First-principles data

Formula & Space group & Functional & Bulk modulus [GPa] & measured \\
\hline
1T-PdTe$_2$ & - & DFT (r2SCAN) & 53 & bulk modulus 62.9 GPa (trigonal layered CdI2-type, powder, 300 K, high-pressure XRD) \\
B1 Er1 Fe4 & P6/mmm & DFT (r2SCAN) & 157 & - \\